DFT results

compound  space group  case  measured  theory  remark  result
paramontroseite vanadium dioxide  Pnma, #62  -2.4% isotropic strain within the (010) plane  -  optB88-vdW  -  net magnetic moment 0.33 μB per atom
Pt4Cu3Al  I4/mmm  -1% biaxial strain in the (001) plane  -  EAM (force field)  doubtful: it relaxed to a cell whose proportions differ from the given one's by over 8%  energy relative to the unstrained cell 1.303 meV/atom; mean in-plane stress, positive in tension -1.586 GPa
monoclinic tungsten diphosphide  -  under +1.12% shear between [010] and [100]  -  TM  -  density of states within about 0.2 eV of the Fermi level 0.294 states/eV per atom
C18H18Br2N2O2  P-1, #2  external pressure of 1 GPa  C18H18Br2N2O2 (P-1) at ambient pressure: volume = 10.70 Å³/atom (296 K, diffraction)  HSE06+D3(BJ)  -  volume 9.5 Å³ per atom